Computed values

Q: What does r2SCAN+U give for SrV2O10P2 in Fdd2?
A: The bulk-to-shear modulus ratio is 1.76, the longitudinal wave velocity is 7.22 km s⁻¹, the sound velocity v_T (shear mode) is 4.11 km s⁻¹, the average acoustic velocity is 4.57 km s⁻¹, the Debye temp. is 602 K and the minimum phonon thermal conductivity is 1.7 W m⁻¹ K⁻¹.

Task: estimate the r2SCAN meta-GGA result for Bi4Rh3Ca2 in Fmmm.
Answer: average Bader volume per Ca atom 15.4 Å^3, average Bader volume per Rh atom 21.6 Å^3 and average Bader volume per Bi atom 31.2 Å^3

Task: estimate the r2SCAN+rVV10 result for C16H12K2O6 in P2_1/c.
Answer: volume per atom 10 A^3/atom

Task: estimate the r2SCAN meta-GGA result for orthorhombic tungsten monophosphide.
Answer: elastic constant C44 102 GPa, elastic constant C55 181 GPa and elastic constant C66 159 GPa

Task: estimate the r2SCAN meta-GGA result for Pt5Ni5La2 in Pmmm.
Answer: enthalpy of formation -0.7 eV atom⁻¹

Task: estimate the r2SCAN meta-GGA result for Pd3PtIn4 in R3.
Answer: average Bader volume per Pd atom 18.6 Å^3, average Bader volume per Pt atom 21.6 Å^3 and average Bader volume per In atom 16.4 Å^3

Task: estimate the r2SCAN+rVV10 result for tristrontium diarsenide in Pnma.
Answer: 4s-projected electron count per As site in the occupied bands 1.8, normalized first moment of the occupied As 4s projected density of states about the VBM -9.15 eV, 4p-projected electron count per As site in the occupied bands 4.9 and normalized first moment of the occupied As 4p projected density of states about the VBM -1.07 eV

Q: What does r2SCAN+rVV10 give for Ca2Sc2Sb2P in I4/mmm?
A: The average interband ε₂ between 800 and 2500 nm is 6.0.

Q: What does r2SCAN meta-GGA give for Sc5HfIn4 in P4/mmm?
A: The maximum spin moment within an atomic sphere is 0.39 μB.

Task: estimate the r2SCAN+rVV10 result for Pb2SbAt in R-3m.
Answer: volume per atom 36 A^3/atom

Q: What does r2SCAN+rVV10 give for PdAu2Bi2Sb2 in C2/m?
A: The L* value is 84, the CIELAB a* (+ red, − green) is 0.00, the CIELAB b* is 1 and the CIE 1976 a,b chroma is 1.

Task: estimate the r2SCAN+U result for V2GaO4 in I4_1/amd.
Answer: volume per atom 10 A^3/atom

Q: What does r2SCAN meta-GGA give for In4YSrO8 in R3m?
A: The g(E_F) is 0.11 per eV per atom.

Task: estimate the r2SCAN meta-GGA result for Ca2Pt3ZnAl4 in P-4m2.
Answer: Ca 3d partial density of states at the Fermi level per eV per Ca atom 0.48, Pt 5d partial density of states at the Fermi level per eV per Pt atom 0.25, Zn 3d partial density of states at the Fermi level per eV per Zn atom 0.015 and Al 3p partial density of states at the Fermi level per eV per Al atom 0.56

Task: estimate the r2SCAN+U result for MoVFeO7 in P-1.
Answer: maximum spin moment within an atomic sphere 4.01 μB
When it is measured, the ordered moment is 4 μB (for Fe, at 4 K, by neutron diffraction).

Task: estimate the r2SCAN meta-GGA result for AuNa2CsO2 in Pnnm.
Answer: volume per atom 20 A^3/atom

Task: estimate the r2SCAN+U result for GdNiO3 in R-3c.
Answer: modulus of the nickel nuclear quadrupole coupling e²Qq/h 2.66 MHz, highest-frequency Ni NQR line 1.33 MHz, oxygen electric field gradient (V_zz) 10.7 ×10²¹ V/m², electric field gradient asymmetry η at the oxygen nucleus 0.07, modulus of the oxygen nuclear quadrupole coupling e²Qq/h 6.65 MHz and highest-frequency O NQR line 1.99 MHz

Q: What does r2SCAN+U give for Ti2VO10P2 in P2_1/c?
A: The modulus of the vanadium nuclear quadrupole coupling e²Qq/h is 2.00 MHz, the highest-frequency V NQR line is 0.419 MHz, the phosphorus electric field gradient (V_zz) is 0.85 ×10²¹ V/m² and the electric field gradient asymmetry η at the phosphorus nucleus is 0.32.

Q: What does r2SCAN+U+rVV10 shifted to the HSE06 gap give for RbAg2CrCl8 in P-1?
A: The refractive index at 589 nm in a direction 16° from the b axis is 1.19, the refractive index at 589 nm in a direction 20° from the a axis is 1.85 and the refractive index at 40° from [001] at a wavelength of 589 nm is 2.38.

Q: What does r2SCAN meta-GGA give for nickel monoboride in Pnma?
A: The enthalpy of formation is -0.2 eV atom⁻¹.
Experiment gives NiB (Cmcm) a formation enthalpy of -46 kJ/mol (quoted from thermochemical reference data).

Q: What does r2SCAN meta-GGA give for Ga2CuPt4Fe in P4/mmm?
A: The ε_2 at 0.5 eV excluding the intraband (Drude) term is 13, the ε_2 at 0.75 eV excluding the intraband (Drude) term is 23, the ε_2 at 1 eV excluding the intraband (Drude) term is 25, the ε_2 at 1.25 eV excluding the intraband (Drude) term is 21, the ε_2 at 1.5 eV excluding the intraband (Drude) term is 19 and the ε_2 at 2 eV excluding the intraband (Drude) term is 16.

Task: estimate the r2SCAN+rVV10 result for La6As3Te2Se in C2/m.
Answer: unscreened plasma frequency 3.45 eV, √⟨v_F²⟩ 5.74 ×10⁵ m/s, ρ_0λ product 24.9 ×10⁻¹⁶ Ω m², lowest Drude plasma frequency 3.18 eV, maximum plasma frequency 3.67 eV and ρλ product along the best axis 22.9 ×10⁻¹⁶ Ω m²

Task: estimate the r2SCAN meta-GGA result for AgPt2Fe in R-3m.
Answer: magnetic moment on the iron atom 3.27 μB and magnetic moment on the platinum atom 0.29 μB

Q: What does r2SCAN meta-GGA give for AlGaCuNb in Pmmm?
A: The unscreened plasma frequency is 4.84 eV, the √⟨v_F²⟩ is 7.80 ×10⁵ m/s, the ρ_0λ product is 18.0 ×10⁻¹⁶ Ω m², the lowest Drude plasma frequency is 4.79 eV, the maximum plasma frequency is 4.89 eV and the ρλ product along the best axis is 17.3 ×10⁻¹⁶ Ω m².

Task: estimate the r2SCAN+rVV10 result for GaCdBr5 in C2/c.
Answer: distance between the nearest gallium and bromine atoms 2.33 Å and distance between the nearest cadmium and bromine atoms 2.66 Å

Q: What does r2SCAN meta-GGA give for TlAlSi3O8 in P-1?
A: The 3p-projected electron count per Si site in the occupied bands is 0.9, the normalized first moment of the occupied Si 3p projected density of states about the VBM is -4.62 eV, the 2p-projected electron count per O site in the occupied bands is 5.2 and the normalized first moment of the occupied O 2p projected density of states about the VBM is -2.72 eV.

Task: estimate the r2SCAN meta-GGA result for Zn3Zr4Hf in P4/mmm.
Answer: enthalpy of formation -0.2 eV atom⁻¹

Task: estimate the HSE06 hybrid DFT result for La2NaRbBr8 in P2/m.
Answer: calculated lowest direct bandgap 4.76 eV, calculated SOC-corrected band gap 4.64 eV and calculated smallest direct gap including spin–orbit coupling (SOC) 4.64 eV

Q: What does r2SCAN meta-GGA give for Ta3AlN in Cmcm?
A: The g(E_F) is 0.42 per eV per atom.

Q: What does r2SCAN meta-GGA give for RhNi3Ge4 in Pm?
A: The average interband ε₂ between 800 and 2500 nm is 26.

Q: What does r2SCAN meta-GGA give for magnesium chromate(VI) in Cmcm?
A: The modulus of the chromium nuclear quadrupole coupling e²Qq/h is 4.61 MHz and the highest-frequency Cr NQR line is 2.66 MHz.

Q: What does r2SCAN meta-GGA give for SnCuPtNi in F-43m?
A: The ε_2 at 0.5 eV excluding the intraband (Drude) term is 13, the ε_2 at 0.75 eV excluding the intraband (Drude) term is 4.9, the ε_2 at 1 eV excluding the intraband (Drude) term is 6.5, the ε_2 at 1.25 eV excluding the intraband (Drude) term is 11, the ε_2 at 1.5 eV excluding the intraband (Drude) term is 11 and the ε_2 at 2 eV excluding the intraband (Drude) term is 12.